DFT results

Within DFT (PBEsol), AlBaGe (P$\bar{6}$m2, no. 187) is found to have an a of 4.347 Å and a unit cell dimension c of 5.079 Å. In the lab, it shows a = 4.351, c = 5.14 Å (experimental lattice constant quoted from Evans et al.).
FeNi$_{2}$Rh (I4/mmm, no. 139) was studied in DFT (PBEsol), where its a equals 3.565 Å, its unit cell dimension c equals 7.287 Å, its mass density equals 9.901 g/cc, its average nearest-neighbor distance equals 2.521 Å and its minimum distance between any two atoms equals 2.521 Å.
Si substituting for Ga (next to 12 Ga) in AgGa7 (Fm-3m) (1 in 28) was studied in DFT (r2SCAN), where its a equals 8.241 Å, its average nearest-neighbor distance at the 12-coordinate dopant site equals 2.870 Å and its ΔV/V (per-atom volumes) equals -0.477 %.
Within DFT (r2SCAN), a copper-on-chromium substitution (CuCr) in C15 Cr$_{2}$Nb (1 out of 16) is found to have an a of 6.912 Å, an average nearest-neighbor distance at the 6-coordinate dopant site of 2.505 Å and a ΔV/V (per-atom volumes) of -0.127 %.
Within DFT (r2SCAN), Cd substituting for Hg in HgZn3S4 (P-43m) (1 in 4) is found to have an a of 5.518 Å, an average nearest-neighbor distance at the 4-coordinate dopant site of 2.506 Å and a ΔV/V (per-atom volumes) of -0.122 %.
Within DFT (r2SCAN), In substituting for Al in Rh5Al (Cmmm) (1 in 6) is found to have an a of 3.803 Å, a lattice parameter b of 11.50 Å, a unit cell dimension c of 3.803 Å, an average nearest-neighbor distance at the 12-coordinate dopant site of 2.750 Å and a ΔV/V (per-atom volumes) of 1.173 %.
A thallium-on-aluminum substitution (TlAl) in delafossite AlCuO$_{2}$ (R$\bar{3}$m, no. 166) (1 out of 16) was studied in DFT (r2SCAN), where its a equals 2.885 Å, its unit cell dimension c equals 16.97 Å, its average nearest-neighbor distance at the 6-coordinate dopant site equals 2.186 Å and its ΔV/V (per-atom volumes) equals 3.050 %.
A tantalum-on-copper substitution (TaCu) in triclinic CuO$_{4}$W (1 out of 4) was studied in DFT (PBEsol) (remark: not the ground state), where its a equals 4.678 Å, its lattice parameter b equals 4.948 Å, its unit cell dimension c equals 5.770 Å, its average nearest-neighbor distance at the 4-coordinate dopant site equals 1.975 Å and its ΔV/V (per-atom volumes) equals 0.649 %.
A silver-on-copper substitution (AgCu) in BC$_{4}$CuN$_{4}$ (P$\bar{4}$3m, no. 215) (1 out of 4) was studied in DFT (r2SCAN), where its a equals 5.468 Å, its average nearest-neighbor distance at the 4-coordinate dopant site equals 2.216 Å and its ΔV/V (per-atom volumes) equals 4.653 %.
AsGa$_{2}$InSb$_{2}$ (Imm2, no. 44) was studied in hybrid DFT (HSE06), where its a equals 4.338 Å, its lattice parameter b equals 12.94 Å, its unit cell dimension c equals 6.135 Å, its mass density equals 5.523 g/cc, its average nearest-neighbor distance equals 2.562 Å and its minimum distance between any two atoms equals 2.469 Å.
Within DFT (r2SCAN), a zinc-on-gallium substitution (ZnGa) in Ga$_{2}$Sc$_{2}$Zr (P4/mbm, no. 127) (1 out of 12) is found to have an a of 7.639 Å, a unit cell dimension c of 3.434 Å, an average nearest-neighbor distance at the 11-coordinate dopant site of 2.973 Å and a ΔV/V (per-atom volumes) of -0.012 %.
Within DFT (r2SCAN), Br$_{4}$Cs$_{2}$I$_{2}$Sn (I4/mmm, no. 139) is found to have an a of 8.083 Å and a unit cell dimension c of 11.05 Å.
A chromium-on-molybdenum substitution (CrMo) in filled β-Mn-type Mo$_{3}$NPt$_{2}$ (1 out of 12) was studied in DFT (r2SCAN), where its a equals 6.830 Å, its average nearest-neighbor distance at the 2-coordinate dopant site equals 2.065 Å and its ΔV/V (per-atom volumes) equals -1.018 %.
Within DFT (r2SCAN), a palladium-on-niobium substitution (PdNb) in CrB-type BNb (1 out of 14) is found to have an a of 3.295 Å, a lattice parameter b of 8.780 Å, a unit cell dimension c of 3.145 Å, an average nearest-neighbor distance at the 7-coordinate dopant site of 2.463 Å and a ΔV/V (per-atom volumes) of -0.387 %.
AlAu$_{2}$Pd$_{5}$ (I4/mmm, no. 139) was studied in DFT (r2SCAN), where its a equals 3.999 Å and its unit cell dimension c equals 15.38 Å.
GaInO$_{4}$Zn (R3m, no. 160) was studied in DFT (r2SCAN), where its a equals 3.311 Å and its unit cell dimension c equals 25.76 Å.
Within HSE06+D3, Se substituting for Sn in 4H-SnS2 (P63mc) (12.5% Se) is found to have an a of 3.633 Å, an average nearest-neighbor distance at the 6-coordinate dopant site of 2.522 Å and a ΔV/V (per-atom volumes) of -0.898 %.
Within DFT (PBEsol), a ruthenium-on-cobalt substitution (RuCo) (site 2 of 3) in Co$_{7}$Rh (P$\bar{6}$m2, no. 187) (1 out of 21) is found to have an a of 5.020 Å, a unit cell dimension c of 4.023 Å, an average nearest-neighbor distance at the 12-coordinate dopant site of 2.518 Å and a ΔV/V (per-atom volumes) of 0.828 %.
A nitrogen-on-sulfur substitution (NS) in PtS (P4$_{2}$/mmc, no. 131) (1-in-16 doping, with +1.5% equibiaxial strain parallel to (001)) was studied in DFT (PBEsol), where its a equals 3.522 Å, its unit cell dimension c equals 5.925 Å, its average nearest-neighbor distance at the 4-coordinate dopant site equals 2.123 Å and its ΔV/V (per-atom volumes) equals -1.196 %.
Ag substituting for Hg in Mg3HgSe4 (Pmn21) (1 in 4) was studied in DFT (r2SCAN), where its a equals 8.386 Å, its lattice parameter b equals 7.398 Å, its unit cell dimension c equals 6.945 Å, its average nearest-neighbor distance at the 4-coordinate dopant site equals 2.640 Å and its ΔV/V (per-atom volumes) equals -0.485 %.
An arsenic-on-oxygen substitution (AsO) (next to 4 Al) in calcium titanate-type Al$_{2}$MgO$_{4}$ (1 out of 40) was studied in hybrid DFT (HSE06), where its a equals 2.821 Å, its lattice parameter b equals 9.329 Å, its unit cell dimension c equals 9.430 Å, its average nearest-neighbor distance at the 4-coordinate dopant site equals 2.269 Å and its ΔV/V (per-atom volumes) equals 4.396 %.
Within DFT (r2SCAN), BeCa$_{2}$N$_{2}$ (I4/mmm, no. 139) is found to have an a of 3.553 Å, a unit cell dimension c of 11.52 Å, a mass density of 2.678 g/cc, an average nearest-neighbor distance of 1.892 Å and a minimum distance between any two atoms of 1.531 Å.
Within DFT (r2SCAN), a silicon-on-antimony substitution (SiSb) (site 1 of 3) in AuNi$_{3}$Sb$_{4}$Sr$_{2}$ (C222, no. 21) (1 out of 12) is found to have an a of 6.402 Å, a lattice parameter b of 6.411 Å, a unit cell dimension c of 10.39 Å, an average nearest-neighbor distance at the 4-coordinate dopant site of 2.385 Å and a ΔV/V (per-atom volumes) of -1.925 %.
A fluorine-on-oxygen substitution (FO) in CrO$_{2}$Sn (R$\bar{3}$m, no. 166) (1 out of 14) was studied in DFT (r2SCAN), where its a equals 3.072 Å, its unit cell dimension c equals 20.01 Å, its average nearest-neighbor distance at the 3-coordinate dopant site equals 2.099 Å and its ΔV/V (per-atom volumes) equals 2.822 %.
Within hybrid DFT (HSE06), Ca$_{2}$N$_{3}$Nb (Cmc2$_{1}$, no. 36) is found to have an a of 11.32 Å, a lattice parameter b of 6.699 Å and a unit cell dimension c of 5.106 Å.
Within DFT (r2SCAN), a tungsten-on-niobium substitution (WNb) in C$_{4}$CrNbTa$_{2}$ (R3m, no. 160) (1 out of 4) is found to have an a of 3.134 Å, a unit cell dimension c of 29.94 Å, an average nearest-neighbor distance at the 6-coordinate dopant site of 2.194 Å and a ΔV/V (per-atom volumes) of -0.531 %.
Within DFT (r2SCAN), MgO$_{3}$Zn$_{2}$ (P$\bar{3}$m1, no. 164) is found to have an a of 3.008 Å and a unit cell dimension c of 7.350 Å.
Within DFT (r2SCAN), an indium-on-silver substitution (InAg) in Ag$_{2}$Au$_{3}$Ba$_{3}$ (P2$_{1}$/m, no. 11) (1 out of 8) is found to have an a of 4.821 Å, a lattice parameter b of 16.76 Å, a unit cell dimension c of 6.436 Å, an average nearest-neighbor distance at the 10-coordinate dopant site of 3.302 Å and a ΔV/V (per-atom volumes) of -0.008 %.
A lead-on-tin substitution (PbSn) in Cu3Au-type Pt$_{3}$Sn (1 out of 8) was studied in DFT (r2SCAN), where its a equals 4.034 Å, its average nearest-neighbor distance at the 12-coordinate dopant site equals 2.890 Å and its ΔV/V (per-atom volumes) equals 0.662 %.
In$_{6}$Zr (Fm$\bar{3}$m, no. 225) was studied in DFT (r2SCAN), where its a equals 8.906 Å.
Within DFT (PBEsol), Co$_{4}$Fe$_{3}$Pt (I4/mmm, no. 139) is found to have an a of 3.902 Å and a unit cell dimension c of 12.10 Å.
Nb2SC MAX phase (P63/mmc) was studied in DFT (PBEsol), where its a equals 3.270 Å and its unit cell dimension c equals 11.56 Å. Experimentally, Nb2SC (P63/mmc) has a = 3.297, c = 11.547 Å (300 K, powder XRD).